Calculated properties

Formula  Symmetry  Functional  Enthalpy of formation [eV atom⁻¹]  expt.
orthorhombic VS  Cmcm, no. 63  r²SCAN  -1.26  VS (phase not stated): formation enthalpy = -45 kcal/mol, or -0.976 eV/atom (298 K)
monoclinic AgPbZn₂(AsO₄)₃  C2/c, no. 15  r²SCAN  -1.27  -
Mg3MoO6  R3  HSE  -2.45  -
tetragonal Ba₂Gd₅Sb₅Te₂  I4/mmm, no. 139  r²SCAN  -1.47  -
CsLa4AlTiTa4O20  P-1  r²SCAN  -3.37  -
rhombohedral TiS₂  R3̄m, no. 166  r2SCAN+rVV10  -1.49  TiS2 (P-3m1): formation enthalpy = -407 kJ/mol (powder, thermochemical tables of Kubaschewski et al.)
monoclinic BaSbTe₂F  P2₁/m, no. 11  vdW-DF3-opt2  -1.60  -
AgCr2Se4  R-3m  r²SCAN  -0.61  -
triclinic Ca₁₀V₆O₂₅  P1, no. 1  r²SCAN  -3.10  -
triclinic Fe₁₇V₂O₄(PO₄)₁₁  P1, no. 1  r2SCAN+U  -2.16  -
Ce2TeI2  R-3m  r2SCAN+rVV10  -1.61  -
monoclinic MoB₂O₆  C2, no. 5  r2SCAN+U  -2.24  -
rock-salt CaO  -  HSE  -3.00  formation enthalpy = -635 kJ/mol (298 K, Kubaschewski thermochemical tables)
rhombohedral LiB₂₆N₂₆  R3̄, no. 148  r2SCAN+D4  -1.34  -
monoclinic Rb₂HgSe₂  C2/m, no. 12  r2SCAN+rVV10  -0.98  -
monoclinic Rb₁₇CuC₁₈O₁₈N₁₈  C2, no. 5  r²SCAN  -1.06  -
tetragonal Mg₄Rh₅Hg₂  I4/mmm, no. 139  r²SCAN  -0.30  -
rhombohedral CuZrNS  R3̄m, no. 166  r²SCAN  -1.28  -
monoclinic Mg₂SbN₃  C2/c, no. 15  r²SCAN  -0.50  -
orthorhombic In₂SiO₅  Pnnm, no. 58  HSE  -2.08  -
triclinic Ba₂₃PbMo₈O₄₈  P1̄, no. 2  HSEsol  -2.62  -
monoclinic Ir₂Ge₅  C2/c, no. 15  r²SCAN  -0.15  -
hexagonal NiBi₂  P6₃/mmc, no. 194  r²SCAN  0.10  -
VCoB  Pnma  GGA-PBEsol  -0.61  -
Co6GeSi  Pmmn  r²SCAN  -0.13  -
Mg3ZnO4  I-43m  r²SCAN  -2.62  -
hexagonal LaPdSb  P6₃/mmc, no. 194  r2SCAN+rVV10  -1.26  -
triclinic Mg₅Cd₃InSe₉  P1, no. 1  HSEsol  -1.04  -
hexagonal K₃DySc₂O₆  P6₃/mcm, no. 193  HSE  -2.84  -
monoclinic InGa₂AlO₆  C2/m, no. 12  GGA-PBEsol  -2.11  -
HfTiSi4  Amm2  r²SCAN  -0.55  -
tetragonal GaAl₃Sb₄  I4̄2m, no. 121  r²SCAN  -0.26  -